We ran DFT (PBE) on ordered Ba$_{0.5}$Sr$_{0.5}$Fe$_{2}$Se$_{3}$ in Amm2, #38 (ferromagnetically ordered) and found that its cell parameter a is 5.348 angstrom, its b-axis lattice constant is 9.085 angstrom, its lattice constant c is 12.14 angstrom, its theoretical density is 5.194 g/cm3 and its average nearest-neighbor distance is 2.578 angstrom.
When Ni$_{6}$AuHg in P$\bar{6}$m2, #187 is calculated with PET-OMat-S (machine-learned potential), the formation enthalpy is 0.15 eV atom⁻¹.
When WPtS$_{4}$ in P2/m, #10 is calculated with DFT-LDA, the volume is 17.5 Å³ per atom.
When CuInGeSe$_{4}$ in I$\bar{4}$, #82 is calculated with hybrid DFT (HSE06), the calculated electronic band gap is 1.74 eV. Experimentally, CuInGeSe4 (tetragonal) has a band gap of 1.23 eV.
When In$_{3}$AsSb$_{2}$ in I$\bar{4}$m2, #119 is calculated with DFT-LDA (remark: doubtful), the Hill-averaged shear modulus G$_{H}$ is 21.55 GPa, the VRH-averaged elastic modulus E is 56.57 GPa, the elastic modulus C$_{11}$ is 82.02 GPa, the elastic modulus C$_{12}$ is 29.30 GPa, the elastic modulus C$_{13}$ is 39.95 GPa and the elastic modulus C$_{33}$ is 69.71 GPa.
We ran rigid-ion Morse (force field) on BaAl$_{2}$ZrO$_{6}$ in Imm2, #44 and found that its volume is 11.0 Å³ per atom.
We ran PET-OMAD-S (machine-learned potential) on Na$_{2}$PtH$_{4}$ in I4/mmm, #139 (ε$_{biax}$ = -1.5% in the (100) plane) and found that its volume is 12.5 Å³ per atom. In the lab, unstrained Na2PtH4 (I4/mmm) shows a volume of 13.49 Å³/atom (diffraction).
When BaPb$_{2}$S$_{3}$ in P$\bar{3}$m1, #164 is calculated with GW (G0W0@PBE), the calculated smallest valence-to-conduction band gap at the same k-point is 1.792 eV.